First-principles data

A (0 0 1) slab of rock-salt RbCl (d_slab = 16.3 Å) was studied in HSE06@PBE, where its electron affinity equals 0.97 eV. In experiments on RbCl (Fm-3m), the electron affinity is 0.5 eV (film, photoelectric yield with synchrotron radiation).
A (1 0 0) slab of tetragonal CuLaOSe (P4/nmm) (d_slab = 8.0 Å) was studied in revTPSS, where its electron affinity equals 2.11 eV.
Within DFT (PBE), the (100) surface of HfZrO4 (Pmmn) (7.1 Å film) is found to have an electron affinity of 2.40 eV.
A (1 0 1) slab of tetragonal MgNaAs (P4/nmm) (d_slab = 11.2 Å) was studied in LAK, where its electron affinity equals 4.17 eV.
Within DFT (PBEsol), a (1 0 0) slab of tetragonal Hg2MgTe3 (I-4m2) (d_slab = 4.6 Å) is found to have an electron affinity of 3.80 eV.
The (10-10) surface of wurtzite ZnO (P63mc) (11.2 Å film) was studied in hybrid DFT (HSE06), where its electron affinity equals 4.44 eV. Experimentally, the (10-10) surface of ZnO (P63mc) has an electron affinity of 4.6 eV ((10-10) face).
Within DFT (LDA), a sheet of GeCrTe3 (R-3) (1 layer) is found to have an electron affinity of 4.82 eV.
A sheet of SnGePI was studied in DFT (PBE), where its electron affinity equals 4.04 eV.
Within DFT (r2SCAN), a (0 1 0) slab of monoclinic Al4P3As (Cm) (d_slab = 5.9 Å) is found to have an electron affinity of 5.04 eV.
The (100) surface of monoclinic GaAlO3 (C2/m) (11.7 Å film) was studied in DFT (PBEsol), where its electron affinity equals 3.71 eV.
Within HSE06@PBE, a (11-20) slab of trigonal TlBaSiH (P3m1) (d_slab = 9.0 Å) is found to have an electron affinity of 3.15 eV.
Within rev-vdW-DF2, a sheet of Hf2TiSe6 (C2/m) (1 layer) is found to have an electron affinity of 5.44 eV.